First-principles data

r2SCAN+D3(BJ) predicts that Bi substituting for Nb (site 1 of 2) in Nb2WMoS8 (Pmm2) (12.5% Bi) has a density of states within about 0.4 eV of the Fermi level of 0.355 states/eV per atom. LAK gives Mg2VBr6 (P-31m, no. 162) a largest spin moment on one atom of 2.673 μB. SCAN gives L12 NbZn3 a density of states within about 0.4 eV of the Fermi level of 0.328 states/eV per atom. GGA-PBEsol predicts that the (11-20) surface of ScAlO3 (R3m) (9.6 Å film) has a mean distance to the nearest neighbour of 1.874 Å, a distance between the film's outermost nuclei of 9.271 Å and a shortest distance between two atoms of 1.748 Å. Experiment gives bulk ZrO2 (monoclinic, P21/c) a smallest direct gap of 5.3 eV (electron energy loss spectroscopy). GGA-PBEsol predicts that the (010) surface plane of m-zirconium oxide (film 10.4 angstroms in thickness) has a theoretical smallest direct gap of 2.068 eV. vdW-DF gives a neutral S vacancy (site 2 of 4) in 6R-TaS2 (R3m) (24-atom cell, Ta-rich) (remark: doubtful: it includes the strain energy of another functional's geometry) a formation energy of 1.14 eV. r²SCAN predicts that ordered Hf0.5Zr0.5Ge2SiO8 (C2/m, no. 12) (remark: doubtful: it includes the strain energy of another functional's geometry) has an energy of mixing from HfGe2SiO8 and ZrGe2SiO8 in the P2/m structure of 0.273 meV/atom. GGA-PBE predicts that a (001) slab of PtAl (around 10 angstroms thick, outermost aluminum swapped out for silicon) has a density of states within about 0.2 eV of the Fermi level of 0.370 states/eV per atom. GGA-PBE gives ordered Hf0.5Zr0.5Si0.5Ge0.5O4 (I-4m2, no. 119) a hole mass (harmonic mean over directions) of 2.829 m_e and an energy of mixing from HfZrSi2O8 and HfZrGe2O8 in the I-4m2 structure of 6.328 meV/atom. In experiments on AlAs (zincblende, F-43m), the electron affinity is 3.5 eV (298 K). r²SCAN predicts that the (110) surface of zinc-blende AlAs (F-43m) (8.0 Å film) has an electron affinity of 4.13 eV. GGA-PBEsol gives RuPt (Pmn21, no. 31) a formation energy of 0.04 eV per atom. PBE+D3 gives a neutral vacant tin site (next to 6 Se) in SnSSe (P3m1, no. 156) (24-atom simulation cell) a theoretical gap between filled and empty levels of 0.030 eV. LDA predicts that SiC3 (Fmm2, no. 42) has a mean distance from C to its 4 nearest neighbours of 1.684 Å. GGA-PBEsol gives the (100) surface plane of ThCu2Si2 (P4/nmm, no. 129) (film 8.2 angstroms in thickness) a density of states within about 0.2 eV of the Fermi level of 0.490 states/eV per atom. GGA-PBEsol gives the (11-20) surface plane of AlBN2 (R3m, no. 160) (film 7.1 angstroms in thickness) an electron affinity of 2.89 eV. r²SCAN gives SnGeSi6O16 (C2/m) a mean electron effective mass of 0.44 electron masses.